{"compound": "epsilon-FeSi", "space_group": "P213", "method": "PBE", "min. optical phonon freq. at Γ (imag. as negative) [cm^-1]": 207.8}
{"compound": "Co2ZrSi2", "space_group": "I4/mmm", "system": "-1.5% uniaxial strain along [110]", "method": "PBEsol", "N(E) within ~0.2 eV of E_F [states/eV per atom]": 0.488, "elastic strain energy [meV/atom]": 3.052, "uniaxial stress (tension positive) [GPa]": -5.193}
{"compound": "4H-zinc monosulfide", "system": "initial space group P63mc, form 1", "observed": "volume 19.81 Å³/atom (4-layer polytype, diffraction)", "method": "PBE+D3", "volume per atom [Å³ per atom]": 19}
{"compound": "PdNiGe2", "space_group": "Pmn2_1, no. 31", "system": "-3.6% (001) biaxial strain", "method": "PBEsol", "largest Ge–ligand distance in the first coordination shell [Å]": 2.788, "out-of-plane strain ε_⊥ for the (001) orientation [%]": 4.815}
{"compound": "GaAl5As6", "space_group": "Pmm2, no. 25", "method": "r2SCAN", "ε(0)": 11}
{"compound": "Ga4AlP5", "space_group": "Imm2, no. 44", "method": "PET-OMat-S (machine-learned potential)", "volume per atom [Å³ per atom]": 21}
{"compound": "TiTa2NbC4", "space_group": "R3m", "system": "+1% biaxial strain in the (0001) plane", "method": "PBEsol", "lattice constant a [Å]": 3.153, "c [Å]": 30.31, "density ρ [g cm⁻³]": 10.51, "average nearest-neighbor distance [Å]": 2.208, "shortest Nb–X distance (X in the first shell) [Å]": 2.219, "largest Nb–ligand distance in the first coordination shell [Å]": 2.236}
{"compound": "Cs2PdI6", "space_group": "Fm-3m", "method": "HSE06", "calculated band gap E_g [eV]": 0.5}
{"compound": "β-InGaO3", "system": "P = 5 GPa", "observed": "InGaO3 (P63/mmc) at ambient pressure: volume 11.42 Å³/atom (diffraction)", "method": "PET-OMat-S+D3(BJ) (machine-learned potential)", "volume per atom [Å³ per atom]": 12}
{"compound": "Ta3Nb2Ru5", "space_group": "P2/m, no. 10", "method": "PET-OMat-S (machine-learned potential)", "remark": "without LO-TO splitting", "highest Γ-point phonon frequency [cm^-1]": 231}
{"compound": "GdCo4B", "space_group": "P6/mmm, no. 191", "method": "PBE+U", "maximum spin magnetic moment on a single atom [μB]": 7.010}
{"compound": "SrCaRu2O6", "space_group": "I-42m, no. 121", "method": "PET-OMat-S (machine-learned potential)", "volume per atom [Å³ per atom]": 12}